First-principles data

crystal  space group  method  remark  result  measured
ordered Ga0.75Al0.25N  Pm, No. 6  HSE06  -  calculated direct band gap 3.76 eV  Ga0.75Al0.25N (alloy, P63mc): band gap 3.95 eV (film, 106 nm, 300 K, spectroscopic ellipsometry)
CuGa2AsTe2  I-4m2, No. 119  HSE06  -  calculated direct band gap 0.86 eV; calculated band gap with SOC 0.67 eV; density 5.68 g/cm^3; energy above the lowest-energy combination of other phases 18 meV per atom  -
ZnBeO2  Pna2_1, No. 33  HSE06  -  calculated direct band gap 4.82 eV  -
PrScO3  Pnma  HSE06  4f levels left out  calculated direct band gap 6.10 eV; calculated band gap with SOC 6.06 eV  band gap 4.74 eV
RaTi2O5  Pnma, No. 62  r²SCANh  -  calculated direct band gap 4.47 eV; calculated band gap with SOC 4.19 eV; density 5.92 g/cm^3; energy above the lowest-energy combination of other phases -10 meV per atom  -
La3AlTe6  Cmc2_1, No. 36  HSE06  -  calculated direct band gap 1.87 eV  -
BaAg2SnSe4  Ama2, No. 40  HSE06  -  calculated direct band gap 1.76 eV  -
Ag2S3  Fdd2, No. 43  HSEsol  -  calculated direct band gap 1.97 eV; calculated band gap with SOC 1.93 eV; density 4.47 g/cm^3; energy above the lowest-energy combination of other phases 56 meV per atom  -
Sr2CaWO6  Pmmn, No. 59  HSE06  -  calculated direct band gap 4.34 eV; calculated band gap with SOC 4.31 eV  Sr2CaWO6 (P21/c): band gap 3.6 eV (powder, diffuse reflectance), optical gap 3.6 eV (at room temperature, from the onset of optical absorption)
potassium scandium tungstate  C2/m, No. 12  HSE06  -  calculated direct band gap 4.82 eV; calculated band gap with SOC 4.77 eV; density 6.50 g/cm^3; energy above the lowest-energy combination of other phases 85 meV per atom  -
cesium tetrafluoroaurate  Immm, No. 71  PBE0  -  calculated direct band gap 5.81 eV; density 5.52 g/cm^3; energy above the lowest-energy combination of other phases 15 meV per atom  -
Sc2GeO5  C2/c, No. 15  HSE06  -  calculated direct band gap 6.12 eV; calculated band gap with SOC 6.12 eV; density 4.03 g/cm^3; energy above the lowest-energy combination of other phases 49 meV per atom  -
ordered ZnTe0.5S0.5  Cm, No. 8  HSE06  -  calculated direct band gap 2.04 eV; calculated band gap with SOC 1.92 eV; density 4.99 g/cm^3; energy above the lowest-energy combination of other phases 49 meV per atom  ZnTe0.5S0.5 (alloy): band gap 2.36 eV
Zn3BeTe4  P-43m, No. 215  r²SCAN0  -  calculated direct band gap 3.70 eV; calculated band gap with SOC 3.37 eV; density 5.53 g/cm^3; energy above the lowest-energy combination of other phases 15 meV per atom  -
Ag2BeSnS4  I-42m, No. 121  HSE06  -  calculated direct band gap 1.46 eV; calculated band gap with SOC 1.46 eV  -
α-cobalt sulfate  -  HSE06  -  calculated direct band gap 4.85 eV  -
Ca3BN3  P4/mmm  HSE06  -  calculated direct band gap 1.42 eV; density 2.80 g/cm^3; energy above the lowest-energy combination of other phases -41 meV per atom  -
Li4Sn3O8  R-3m  HSE06  -  calculated direct band gap 4.49 eV; calculated band gap with SOC 4.49 eV; density 5.01 g/cm^3; energy above the lowest-energy combination of other phases 45 meV per atom  -
Ba3NiO4  R3c  HSE06  -  calculated direct band gap 3.65 eV; calculated band gap with SOC 3.54 eV  -
ordered ZnSe0.8S0.2  I-4, No. 82  HSE06  -  calculated direct band gap 2.50 eV; calculated band gap with SOC 2.37 eV; density 4.99 g/cm^3; energy above the lowest-energy combination of other phases 5 meV per atom  ZnSe0.8S0.2 (P63mc): band gap 2.84 eV (nanostructure, UV-vis absorption edge)
Na2HgO2  I4/mmm, No. 139  HSE06  -  calculated direct band gap 3.04 eV  -
PbCrO(BO3)  Pnma  r²SCAN+U  -  calculated direct band gap 2.64 eV  -
BaLaCuTe3  Pnma  HSEsol  -  calculated direct band gap 1.28 eV; density 6.13 g/cm^3; energy above the lowest-energy combination of other phases -14 meV per atom  -
RbLiBeTe2  Cmme, No. 67  HSE06  -  calculated direct band gap 3.24 eV  -